[TASK] MgSbSe2Br in C2/m: harmonic average of the effective mass of holes over crystal directions = 1.736 m₀
[HSE06+D3(BJ)] Hf2Se3Te in P3m1: volume per atom = 25 Å^3/atom
[r²SCAN] HgSn2ZnS4 in C2/m (remark: without LO-TO splitting): highest Γ-point phonon frequency = 391 1/cm
[r²SCAN] Zn3S2Te in P3m1: heat of formation = -0.8 eV atom⁻¹
[HSE] Na2ScBiS4 in P2/m: m_e* = 0.85 m₀
[HSEsol+SOC] IrPdCuGa in F-43m: elastic stiffness coefficient c44 = 117.9 GPa, polycrystalline Poisson's ratio ν (Hill average) = 0.339, speed of sound (longitudinal, polycrystalline) = 4.942 km s⁻¹, v_t (polycrystal) = 2.440 km s⁻¹, Debye temperature from elastic constants = 345.5 K
[rSCAN] PdRh3 in P-6m2: density of states N(E) averaged over approximately E_F ± 0.2 eV = 1.760 states/eV per atom, average band velocity magnitude at E_F = 3.133 10⁵ m/s
[r²SCAN] FeHfSb2 in P-3m1: computed E_gap = 0.0 eV
[PET-OMat-S (machine-learned potential)] KCuS in P-6m2: elastic stiffness coefficient c44 = 18.06 GPa, polycrystalline Poisson's ratio ν (Hill average) = 0.235, speed of sound (longitudinal, polycrystalline) = 4.941 km s⁻¹, v_t (polycrystal) = 2.908 km s⁻¹, Debye temperature from elastic constants = 342.3 K
[rMS-RPBEl] Ag3NbS3Se in R3m: volume per atom = 29 Å^3/atom
[RPA@r2SCAN] Ta2NbIr in Fm-3m: heat of formation = -0.4 eV atom⁻¹
[HSE] Ti3ZnC in Pm-3m: computed E_gap = 0.0 eV
[HISS] RuPdGa2 in Fm-3m (remark: without LO-TO splitting): highest Γ-point phonon frequency = 200 1/cm
[BEEF-vdW] ScInSb2S6 in R3m: volume per atom = 25 Å^3/atom
[DFT-LDA] Cu3Sc in I4/mmm: density of states N(E) averaged over approximately E_F ± 0.2 eV = 0.455 states/eV per atom, average band velocity magnitude at E_F = 4.977 10⁵ m/s
[HSE] Pt4AlGa3Ge4 in P-43m: computed E_gap = 0.0 eV
[GGA-PBEsol] YHfB4 in P6/mmm, 2 + 2 superlattice: heat of formation = -0.9 eV atom⁻¹
[GGA-PBEsol] L12 PdCu3 in Pm-3m: volume per atom = 12 Å^3/atom; vs observed: volume 12.56 Å³/atom (diffraction)
[optPBE-vdW] BSiPN4 in R3: lowest optical phonon frequency at Γ (imaginary shown as negative) = 185.5 1/cm
[MACE-MPA-0 (machine-learned potential)] MgHfGa2 in P4/mmm: elastic stiffness coefficient c44 = 61.51 GPa, polycrystalline Poisson's ratio ν (Hill average) = 0.245, speed of sound (longitudinal, polycrystalline) = 4.508 km s⁻¹, v_t (polycrystal) = 2.618 km s⁻¹, Debye temperature from elastic constants = 330.9 K
[PBEsol+SOC] MnAl in P4/mmm, at a pressure of 15 GPa: magnetic moment = 0.9 μ_B/atom
[GGA-PBEsol] Mo5RuAgAl in Pmm2: resistivity ρ at 300 K = 55 μΩ cm
[HSE] TiRh2Li in P4/mmm: computed E_gap = 0.0 eV
[r²SCAN] Cu2HgPbS4 in I-42m, at 4 GPa: volume per atom = 21 Å^3/atom